According to HSE06 hybrid DFT, coesite (silicon dioxide) (No. 15) (+1.2% equibiaxial strain in (100)) has a calculated lowest direct bandgap of 7.747 eV. Experiment gives unstrained SiO2 (P42/mnm) an optical gap of 8.75 eV (single crystal, 290 K, optical absorption threshold).

According to r2SCAN+rVV10, SnScSbTe4 (No. 160) (uniaxially strained by -1% along [0001]) has a calculated lowest direct bandgap of 0.496 eV.

According to sX-LDA, GeSbF5 (No. 15) has a calculated lowest direct bandgap of 3.291 eV.

At the r2SCAN meta-GGA level, ordered Sc0.25In0.25Al0.5N (No. 160) (+1.5% equibiaxial strain in (0001)) shows a calculated lowest direct bandgap of 2.951 eV.

At the HSE06 hybrid DFT level, In2S3 (indium sulphide) (No. 70) shows a calculated lowest direct bandgap of 1.956 eV. Measurements on In2S3 (β, tetragonal, spinel type, I41/amd) find a smallest direct gap of 2.03 eV.

At the WC level, theta-aluminium oxide shows a calculated lowest direct bandgap of 4.921 eV. When Al2O3 (α (corundum), R-3c) is measured, the band gap is 9.0 eV (approximate value).

According to ωB97X, ScGeTe3 (No. 162) has a calculated lowest direct bandgap of 5.380 eV.

At the HSE06 hybrid DFT level, NbGaCa2O6 (No. 87) shows a calculated lowest direct bandgap of 5.346 eV.

At the HSE06 hybrid DFT level, SnInAgSe4 (No. 82) shows a calculated lowest direct bandgap of 1.634 eV.

At the HISS level, alpha-krypton difluoride (No. 139) (P = 6 GPa) shows a calculated lowest direct bandgap of 6.241 eV.

According to HSE06 hybrid DFT, K2Li2PtO4 (C2/m) has a calculated lowest direct bandgap of 3.311 eV.

At the r2SCAN meta-GGA level, rock-salt PbTe (Fm-3m) shows a calculated lowest direct bandgap of 1.089 eV. Measurements on it find a smallest direct gap of 0.32 eV (rocksalt, 300 K, direct).

According to HISS, FeRuTiGe (No. 216) (uniaxially strained by -1.5% along [001]) has a calculated lowest direct bandgap of 1.967 eV, an elastic strain energy of 3.442 meV/atom and a longitudinal stress in uniaxial tension (+) or compression (−) of -5.889 GPa.

According to HSE06 hybrid DFT, ordered PtS0.5Se1.5 (No. 164) has a calculated lowest direct bandgap of 0.935 eV.

According to HSE06 hybrid DFT, Cu2O (P43212) has a calculated lowest direct bandgap of 1.161 eV. In the lab, Cu2O (Pn-3m) shows a band gap of 2.2 eV (direct).

According to HSE06 hybrid DFT, ZnCs4P2 (No. 166) has a calculated lowest direct bandgap of 1.810 eV.

At the r2SCAN50+SOC level, HgCs2GeSe4 (No. 121) (uniaxially strained by -1.2% along [110]) shows a calculated lowest direct bandgap of 4.720 eV.

According to HSE06 hybrid DFT, Ca4AsSeSCl (I-4m2) (+0.5% uniaxial strain along [100]) has a calculated lowest direct bandgap of 2.274 eV.

At the N12-SX level, BaTiF6 (barium hexafluorotitanate) (No. 67) (keeping the BaZrF6 lattice) shows a calculated lowest direct bandgap of 5.957 eV.

At the HSE06 hybrid DFT level, ordered NaCl0.5Br0.5 (No. 123) shows a calculated lowest direct bandgap of 5.822 eV.

At the DD-r2SCANH level, Ga2TeS (P63mc) (at 4 GPa) shows a calculated lowest direct bandgap of 1.536 eV.

According to HSE06 hybrid DFT, AuSr2As (No. 225) has a calculated lowest direct bandgap of 1.089 eV.

According to HSE06 hybrid DFT, GaRhS (No. 31) has a calculated lowest direct bandgap of 1.090 eV, a mh* (harmonic average over directions) of 0.434 m_0, a Hill-averaged shear modulus GH of 71.41 GPa, an E_VRH of 179.8 GPa, a Poisson's ratio from the Hill-averaged bulk and shear moduli of 0.259 and a polycrystalline longitudinal sound velocity of 5.580 km/s.

At the WC level, MgSnTe2 (P3m1) shows a calculated lowest direct bandgap of 1.402 eV.